DFT results

LDA gives the (100) surface of W2Co2BAs (Pmn21) (6.8 Å film) a computed Eg of 0.00 eV.
HSE06@PBE predicts that a sheet of BiSbSeTe2 (R3m) (3 layers) has a computed Eg of 0.49 eV.
PW91 predicts that the (10-10) face of trigonal TiCrSb2 (P-3m1, #164) (thickness t = 7.0 Å) has a computed Eg of 0.00 eV.
MS2 predicts that orthorhombic OsB2 has a computed Eg of 0.00 eV. As measured, it has a band gap of 0 eV (a metal, no gap).
r2SCAN predicts that the (100) surface of monoclinic Y2O3 (C2/m) (18.2 Å film) has a computed Eg of 4.14 eV. Experiment gives bulk Y2O3 (Ia-3) a band gap of 5.6 eV (approximate value).
HSE06@PBE gives the (100) face of θ-Al2O3 (thickness t = 11.6 Å) a computed Eg of 6.09 eV. Experimentally, bulk Al2O3 (θ, C2/m) has a band gap of 7.4 eV.
PBEsol gives the (11-20) face of rhombohedral LiNbS3 (R3c, #161) (thickness t = 6.3 Å) a computed Eg of 1.11 eV.
r2SCAN gives the (0001) face of delta-Pd2Al3 (P-3m1, #164) (thickness t = 15.7 Å) a computed Eg of 0.00 eV.
PBEsol predicts that monoclinic Pb2SSe (C2/m, #12) has a computed Eg of 0.17 eV. As measured, PbS0.5Se0.5 (alloy, Fm-3m) has a band gap of 0.33 eV (300 K).
PBE+D3 gives triclinic Ga2BSbP2 (P1, #1) a computed Eg of 0.39 eV.
HSE06@PBE predicts that PtS (P42/mmc) has a computed Eg of 1.57 eV. In experiments on it, the band gap is 1.4 eV (powder, diffuse reflectance).
HSE06 gives orthorhombic CaCdF4 (Pmmn, #59) a computed Eg of 6.27 eV.